We ran DFT (PBEsol) on ZnTe in R3m and found that its volume is 27.9 Å³ per atom. In experiments on ZnTe (F-43m), the volume is 28.22 Å³/atom (diffraction).
We ran PET-MAD-S 1.6+D3(BJ) (machine-learned potential) on C8H9NOS in P-1 (at 1.5 GPa) and found that its volume is 8.8 Å³ per atom. In experiments on C8H9NOS (P-1) at ambient pressure, the volume is 10.35 Å³/atom (223 K, diffraction).
We ran N12 on SrY4Ag5 in P4/mmm (remark: doubtful) and found that its density of states within about 0.2 eV of the Fermi level is 0.705 states/eV per atom.
When tetragonal Zn3S2Se in P-4m2, no. 115 is calculated with Stillinger-Weber (force field), the volume is 20.8 Å³ per atom.
When hexagonal GeTe2 in P6_3mc, no. 186 is calculated with r²SCAN+rVV10, the density of states within about 0.2 eV of the Fermi level is 0.529 states/eV per atom.
When tetragonal Pt4NiAg in P4/mmm, no. 123 ((110)-layered antiferromagnetic order) is calculated with DFT (r2SCAN), the largest spin moment on one atom is 0.995 μB and the energy relative to the ferromagnetic start is 103.9 meV per Ni atom.
When cubic AuCu2Al in F-43m, no. 216 is calculated with DFT-LDA (remark: doubtful: it includes the strain energy of another functional's geometry), the energy relative to the P4/mmm structure is 10.29 meV/atom.
When WC-type VC is calculated with HISS, the transverse speed of sound in a polycrystal is 5.761 km/s and the elastic Debye temperature is 915.1 K.
We ran DFT (r2SCAN) on Rb2CaMgBi2 in P-4m2 and found that its elastic constant C33 is 29.46 GPa, its elastic constant C44 is 7.34 GPa, its Poisson's ratio (Hill average) is 0.260, its longitudinal speed of sound in a polycrystal is 2.716 km/s, its transverse speed of sound in a polycrystal is 1.546 km/s and its elastic Debye temperature is 150.5 K.
We ran DFT (r2SCAN) on Sr3Ga3Ge2TaO14 in P321 (+3% biaxial strain in the (0001) plane, other dimensions held) (remark: doubtful) and found that its hole mass (harmonic mean over directions) is 3.279 m_e.
When 211 MAX phase Nb2AlC is calculated with DFT (PBEsol), the density is 6.527 g/cm³, the mean distance to the nearest neighbour is 2.340 Å, the lattice constant a is 3.089 Å, the lattice constant c is 13.84 Å and the mean distance from the Al site to its 12 nearest neighbours is 2.971 Å. When it is measured, the density is 6.5 g/cm³ (theoretical density from lattice parameters) and a = 3.106 Å (powder, X-ray diffraction).
We ran DFT (r2SCAN) on scheelite LuVO4 (uniaxially strained by +3% along [110], zero transverse strain) and found that its computed band gap is 2.82 eV. Experimentally, unstrained LuVO4 (I41/amd) has a band gap of 3.87 eV (luminescence excitation spectra).
We ran DFT (r2SCAN) on monoclinic Hf2ZrTiN4 in C2/m, no. 12 (uniaxially strained by -1% along [100]) and found that its density of states within about 0.2 eV of the Fermi level is 0.357 states/eV per atom, its energy relative to the unstrained cell is 1.322 meV/atom and its uniaxial stress, positive in tension is -3.721 GPa.
When an atomically thin sheet of WReSeS3 (uniaxial Δa/a_0 = +2% at fixed transverse dimensions, with a the shortest lattice vector) is calculated with DFT-LDA, the density of states within about 0.2 eV of the Fermi level is 0.565 states/eV per atom.
When Ti2NbMoS8 in Pmm2 (+2% uniaxial strain along [100], other dimensions held) is calculated with r²SCAN+rVV10, the density of states within about 0.4 eV of the Fermi level is 0.391 states/eV per atom, the energy relative to the unstrained cell is 3.800 meV/atom and the uniaxial stress, positive in tension is 3.500 GPa.
When MnPt2Al in Cmmm is calculated with EV93 (remark: not the ground state), the net moment is 1.06 μB per atom.
When Ba3V2O8 in R-3m is calculated with AM05 (remark: doubtful: it includes the strain energy of another functional's geometry), the energy of formation is -2.99 eV per atom.
We ran DFT (r2SCAN) on orthorhombic HfTi3O8 in Immm, no. 71 (uniaxially strained by +0.8% along [100]) (remark: doubtful) and found that its mean electron mass is 1.10 electron masses.
When trigonal BaTlO6I in P312, no. 149 is calculated with hybrid DFT (HSE06), the volume is 16.6 Å³ per atom.
When orthorhombic Co3P4 in Immm, no. 71 is calculated with DFT-LDA (remark: doubtful: it includes the strain energy of another functional's geometry), the energy of formation is -0.23 eV per atom.
When orthorhombic BaHfSe3 in Amm2, no. 38 is calculated with DFT (r2SCAN), the lattice constant a is 5.211 Å, the lattice constant b is 7.375 Å, the lattice constant c is 7.379 Å, the density is 6.474 g/cm³ and the mean distance to the nearest neighbour is 2.787 Å.
We ran HSE12s on MgHgZn2TeSe3 in Cm (Cm order with 50% unlike pairs) and found that its computed band gap is 1.83 eV.
When InS in P63/mmc is calculated with r²SCAN+D3(BJ), the computed smallest direct gap is 1.294 eV. As measured, InS (β, orthorhombic) has a smallest direct gap of 2.58 eV.
We ran DFT (PBEsol) on tetragonal La2Pd4GaAl3 in P-4m2, no. 115 (uniaxially strained by -3.6% along [001], zero transverse strain) (remark: doubtful) and found that its energy relative to the unstrained cell is 11.16 meV/atom.
When MgCdCu3Sn in P63mc (on the lattice of MgCdCu3Ga) is calculated with hybrid DFT (HSE06), the computed band gap is 0.00 eV.
We ran rigid-ion Morse (force field) on rhombohedral BaCaSn2O6 in R32, no. 155 and found that its lowest optical phonon at the zone centre (negative if imaginary) is -69.69 cm⁻¹.
We ran DFT (r2SCAN) on cubic NiF3 in Pm-3m, no. 221 (in the TiF3 lattice) and found that its density of states within about 0.2 eV of the Fermi level is 1.274 states/eV per atom, its mean Fermi velocity is 1.315 10⁵ m/s, its spin polarisation near the Fermi level is -71.12 %, its largest spin moment on one atom is 1.411 μB, its Poisson's ratio (Hill average) is 0.029 and its longitudinal speed of sound in a polycrystal is 5.051 km/s.
We ran DFT (r2SCAN) on tetragonal Ag2BiGaS4 in I-42m, no. 121 (in the Ag2InGaS4 lattice) and found that its computed smallest direct gap is 1.482 eV.
When hexagonal AuCuFe2O4 in P-6m2, no. 187 is calculated with DFT (r2SCAN), the largest spin moment on one atom is 4.100 μB.
When cubic HfPdAgAl in F-43m, no. 216 is calculated with optB86b-vdW, the density of states within about 0.4 eV of the Fermi level is 0.422 states/eV per atom.
We ran TASK on WSe3 in C2/m and found that its density of states within about 0.4 eV of the Fermi level is 0.481 states/eV per atom.
When rhombohedral MgPb4S5 in R-3m, no. 166 is calculated with DFT (PBEsol), the volume is 24.0 Å³ per atom.